| Formula | Space group | Theory | Result | measured |
|---|---|---|---|---|
| Hf4CoCu3 | Pmm2 | r²SCAN | plasma frequency 2.42 eV; rms Fermi velocity 2.33 ×10⁵ m/s; resistivity times mean free path 21.8 ×10⁻¹⁶ Ω m²; lowest plasma frequency 1.91 eV; highest plasma frequency 3.08 eV; resistivity times mean free path along best axis 15.0 ×10⁻¹⁶ Ω m² | - |
| Ca₂PdPt₄Ga₃ | P4̄m2 | r²SCAN | plasma frequency 3.67 eV; rms Fermi velocity 4.40 ×10⁵ m/s; resistivity times mean free path 18.1 ×10⁻¹⁶ Ω m²; lowest plasma frequency 3.44 eV; highest plasma frequency 3.78 eV; resistivity times mean free path along best axis 17.7 ×10⁻¹⁶ Ω m² | - |
| Pt₃Zn | C2/m | r²SCAN | plasma frequency 5.81 eV; rms Fermi velocity 4.89 ×10⁵ m/s; resistivity times mean free path 8.05 ×10⁻¹⁶ Ω m²; lowest plasma frequency 4.62 eV; highest plasma frequency 7.31 eV; resistivity times mean free path along best axis 5.11 ×10⁻¹⁶ Ω m² | - |
| Ti2MoZn | P4/mmm | r²SCAN | plasma frequency 4.50 eV; rms Fermi velocity 3.59 ×10⁵ m/s; resistivity times mean free path 9.36 ×10⁻¹⁶ Ω m²; lowest plasma frequency 3.89 eV; highest plasma frequency 4.77 eV; resistivity times mean free path along best axis 8.39 ×10⁻¹⁶ Ω m² | - |
| 4H-NbSe₂ | - | r2SCAN+rVV10 | plasma frequency 2.90 eV; rms Fermi velocity 3.50 ×10⁵ m/s; resistivity times mean free path 23.8 ×10⁻¹⁶ Ω m²; lowest plasma frequency 0.95 eV; highest plasma frequency 3.49 eV; resistivity times mean free path along best axis 16.5 ×10⁻¹⁶ Ω m² | NbSe2 (P63/mmc): plasma energy 1.21 eV (along c, conductivity sum rule to 8) |
| VRh₄Pt₂ | C2/m | r²SCAN | plasma frequency 4.03 eV; rms Fermi velocity 3.18 ×10⁵ m/s; resistivity times mean free path 10.7 ×10⁻¹⁶ Ω m²; lowest plasma frequency 3.53 eV; highest plasma frequency 4.34 eV; resistivity times mean free path along best axis 9.35 ×10⁻¹⁶ Ω m² | - |
| Ca2LaAl | P4mm | r²SCAN | plasma frequency 1.56 eV; rms Fermi velocity 2.69 ×10⁵ m/s; resistivity times mean free path 58.3 ×10⁻¹⁶ Ω m²; lowest plasma frequency 1.52 eV; highest plasma frequency 1.58 eV; resistivity times mean free path along best axis 57.4 ×10⁻¹⁶ Ω m² | - |
| La₂PdAl₂ | C2/m | r²SCAN | plasma frequency 2.56 eV; rms Fermi velocity 2.95 ×10⁵ m/s; resistivity times mean free path 24.5 ×10⁻¹⁶ Ω m²; lowest plasma frequency 2.13 eV; highest plasma frequency 3.09 eV; resistivity times mean free path along best axis 18.6 ×10⁻¹⁶ Ω m² | - |
| Ba3Ge4Si2 | C2/m | r²SCAN | plasma frequency 2.53 eV; rms Fermi velocity 4.30 ×10⁵ m/s; resistivity times mean free path 34.8 ×10⁻¹⁶ Ω m²; lowest plasma frequency 1.92 eV; highest plasma frequency 3.40 eV; resistivity times mean free path along best axis 20.6 ×10⁻¹⁶ Ω m² | - |
| Mn2Pd3In | Cmmm | r²SCAN | plasma frequency 3.57 eV; rms Fermi velocity 5.11 ×10⁵ m/s; resistivity times mean free path 21.8 ×10⁻¹⁶ Ω m²; lowest plasma frequency 2.46 eV; highest plasma frequency 4.93 eV; resistivity times mean free path along best axis 12.4 ×10⁻¹⁶ Ω m² | - |
| LaNiRu₂Ga₄ | R3̄m | r²SCAN | plasma frequency 4.11 eV; rms Fermi velocity 4.48 ×10⁵ m/s; resistivity times mean free path 14.5 ×10⁻¹⁶ Ω m²; lowest plasma frequency 2.35 eV; highest plasma frequency 4.75 eV; resistivity times mean free path along best axis 11.4 ×10⁻¹⁶ Ω m² | - |
| La2Pd4PtSn3 | P-4m2 | r²SCAN | plasma frequency 4.51 eV; rms Fermi velocity 5.50 ×10⁵ m/s; resistivity times mean free path 14.1 ×10⁻¹⁶ Ω m²; lowest plasma frequency 2.42 eV; highest plasma frequency 5.25 eV; resistivity times mean free path along best axis 10.4 ×10⁻¹⁶ Ω m² | - |
| NiAl₂ | I4/mmm | r²SCAN | plasma frequency 6.50 eV; rms Fermi velocity 8.05 ×10⁵ m/s; resistivity times mean free path 9.66 ×10⁻¹⁶ Ω m²; lowest plasma frequency 5.45 eV; highest plasma frequency 6.97 eV; resistivity times mean free path along best axis 8.35 ×10⁻¹⁶ Ω m² | - |
| NbFe₃Al₂ | C2/m | r²SCAN | plasma frequency 2.23 eV; rms Fermi velocity 2.03 ×10⁵ m/s; resistivity times mean free path 22.2 ×10⁻¹⁶ Ω m²; lowest plasma frequency 1.30 eV; highest plasma frequency 2.91 eV; resistivity times mean free path along best axis 13.9 ×10⁻¹⁶ Ω m² | - |
| MgZrMn₄ | F4̄3m | r²SCAN | plasma frequency 1.92 eV; rms Fermi velocity 1.84 ×10⁵ m/s; resistivity times mean free path 26.3 ×10⁻¹⁶ Ω m² | - |
| Rh₂CuSi | Fm3̄m | r²SCAN | plasma frequency 5.56 eV; rms Fermi velocity 6.60 ×10⁵ m/s; resistivity times mean free path 11.6 ×10⁻¹⁶ Ω m² | - |